SrLaAuSTe2 in Cmcm, -1.6% (001) biaxial strain by DFT (PBEsol) => computed E_g^dir 0.671 eV
rhombohedral perovskite BiAlO3 by DD-RSH-CAM => computed E_g^dir 4.896 eV
GaAl3P2Sb2 in P-4m2, under uniaxial strain of -1% in the [001] direction by rev-vdW-DF2 => computed E_g^dir 0.793 eV
Na3LiSr2O4 in Cm, -2% (100) biaxial strain by HSE06 hybrid DFT => computed E_g^dir 4.430 eV
B2NP in P-4m2, +2.4% (001) biaxial strain by rev-vdW-DF2 => computed E_g^dir 0.515 eV
YHBr2 in P63/mmc, biaxially strained by +2.4% in the (0001) plane, cell otherwise fixed by HSE06+D3 => computed E_g^dir 4.619 eV, strain energy per atom 8.877 meV per atom, mean in-plane normal stress in the tension-positive convention 2.553 GPa
Y2ScGaN4 in Pmmm, on the lattice of Y2ScInN4 by DFT (PBEsol) => computed E_g^dir 0.326 eV
GaAlAs2 in Pmm2, keeping the GaAlP2 lattice by r2SCAN meta-GGA => computed E_g^dir 1.501 eV
Sc2InAlN4 in Pm, under uniaxial strain of +2% in the [010] direction by DSH => computed E_g^dir 3.598 eV
InGa3AlN5 in R3m, -1.6% biaxial strain in the (0001) plane by r2SCAN meta-GGA => computed E_g^dir 1.099 eV
zinc aluminate spinel, -1% (110) biaxial strain by HSE06 hybrid DFT => computed E_g^dir 6.034 eV
In2Al2P3Sb in R3m by evGW@r2SCAN => computed E_g^dir 1.489 eV
In3NP2 in C222 by HSE06 hybrid DFT => computed E_g^dir 0.238 eV
Ir4As4Se3S in R3 by WC => computed E_g^dir 1.845 eV
RbBa2TlI6 in R3 by HISS => computed E_g^dir 5.037 eV
Ga2Al3P5 in R3m, under 4 GPa pressure by HSE06 hybrid DFT => computed E_g^dir 3.051 eV
BaBi2O4 in R-3m by r2SCAN+D4 => computed E_g^dir 2.847 eV
CaYCuS3 in C2/m by r2SCAN meta-GGA => computed E_g^dir 0.817 eV
VNO in P21/c by HSE06 hybrid DFT => computed E_g^dir 1.679 eV
B3P2Sb in P3m1, biaxially strained by +1% in the (0001) plane, cell otherwise fixed by PBE0 => computed E_g^dir 2.917 eV
magnesium carbodiimide in R-3m by DFT (PBEsol) => computed E_g^dir 4.496 eV
BeHgZnSe3 in Imm2 by MS0 => computed E_g^dir 1.094 eV
W4Se5STe2 in P1 by HSE06+D3(BJ) => computed E_g^dir 1.641 eV
KRbNaInF6 in F-43m by DFT (PBEsol) => computed E_g^dir 5.464 eV
seleninyl difluoride in P21/m by HSE06+D3 => computed E_g^dir 5.762 eV
SnCdTe2 in P3m1, +3% biaxial strain in the (0001) plane by HSE06 hybrid DFT => computed E_g^dir 0.340 eV
GeF4 in I-43m, at 6 GPa by rVV10 => computed E_g^dir 4.737 eV
vacancy-ordered double perovskite caesium titanium bromide by HSE06 hybrid DFT => computed E_g^dir 2.877 eV
CsLiI2 in P4/nmm by evGW0@r2SCAN => computed E_g^dir 6.369 eV
NiAs-type MgSe in P63/mmc, +1.5% biaxial strain in the (0001) plane, other dimensions held by AM05 => computed E_g^dir 2.140 eV [lab value: unstrained MgSe (zincblende, F-43m): band gap 4.0 eV]
MgZnO2 in Cmmm, under 4.5 GPa pressure by DFT (PBEsol) => computed E_g^dir 2.017 eV [lab value: MgZnO2 (alloy, P63mc): band gap 4.5 eV (film)]
Al2BN2P in Imm2, on the lattice of Ga2BN2P by HSE06 hybrid DFT => computed E_g^dir 2.418 eV